| Compound | Space group | observed | Functional | Log moment slope with log volume | Hydrostatic bulk modulus [GPa] |
|---|---|---|---|---|---|
| cubic Ba4Bi3NiO12 | Im-3m | - | r²SCAN+U | 0.11 | 122 |
| MnPd4Au4 | I4/mmm | - | r2SCAN | 0.12 | 161 |
| Mn2PtS6 | C2/m | - | r²SCAN+rVV10 | 0.28 | 30.8 |
| trigonal MnTi2S6 | P-3m1 | - | r²SCAN+rVV10 | 0.30 | 31.3 |
| orthorhombic Y4Ni13C4 | Cmmm | - | r2SCAN | 6.38 | 170 |
| Ni2IrCu | Cmmm | - | r2SCAN | 2.25 | 238 |
| Nb2VTe4 | C2/m | - | r2SCAN | 0.78 | 65.2 |
| orthorhombic ZrFe6Al6 | Immm | - | r2SCAN | 1.91 | 123 |
| monoclinic Cr2Pd4Au3 | C2/m | - | r2SCAN | 0.47 | 156 |
| tetragonal Hf4Fe4Si7 | I4/mmm | - | r2SCAN | 2.82 | 169 |
| orthorhombic Sc5Zr3 | Pmn21 | - | r2SCAN | 0.93 | 69.1 |
| rhombohedral Mn2Co4GaSn | R-3m | - | r2SCAN | 0.95 | 173 |
| orthorhombic Ti6InSb | Amm2 | - | r2SCAN | 1.94 | 114 |
| HfFe4Cu | F-43m | - | r2SCAN | 0.87 | 150 |
| tetragonal ScMnFeSi2 | I-4m2 | - | r2SCAN | 1.51 | 134 |
| monoclinic Y5Ga3 | C2/m | - | r2SCAN | 4.30 | 57.4 |
| tetragonal Nb2VCo9 | P4/mmm | - | r2SCAN | 1.73 | 229 |
| tetragonal Ti4TaPt5 | P4/mmm | - | r2SCAN | 0.83 | 220 |
| tetragonal Mg2NiPd | P4/mmm | - | r2SCAN | 2.54 | 98.6 |
| hexagonal MgMn3Rh3P4 | P-6m2 | - | r2SCAN | 1.14 | 141 |
| tetragonal CePt3B | P4mm | bulk modulus 155 GPa (synchrotron powder XRD in a diamond anvil cell with He) | r2SCAN | 0.97 | 177 |
| orthorhombic Sr4Ti4O11 | Pmm2 | - | r²SCAN+U | 0.96 | 158 |
| tetragonal MnCo2Ni9 | P4/mmm | - | r2SCAN | 0.48 | 206 |
| cubic Co | P4132 | Co (hcp, P63/mmc): bulk modulus 191.4 GPa | r2SCAN | 0.49 | 215 |
| orthorhombic La2CoSn4 | Amm2 | - | r2SCAN | 2.65 | 56.6 |
| hexagonal EuRh3B2 | P6/mmm | - | r2SCAN | 0.04 | 206 |
| Co3Pt4Cu | P4/mmm | - | r2SCAN | 0.22 | 227 |
| hexagonal Sc4Al3 | P6/mmm | - | r2SCAN | 2.51 | 74.6 |
| tetragonal V6Au2CN | P4/mmm | - | r2SCAN | 2.37 | 192 |
| monoclinic Ti4Zn5Al2 | P2/m | - | r2SCAN | 1.41 | 106 |
| monoclinic La3FeC4 | C2/m | - | r2SCAN | 2.71 | 85.7 |
| orthorhombic Fe2Ni3Pd3 | Pmmm | - | r2SCAN | 0.36 | 195 |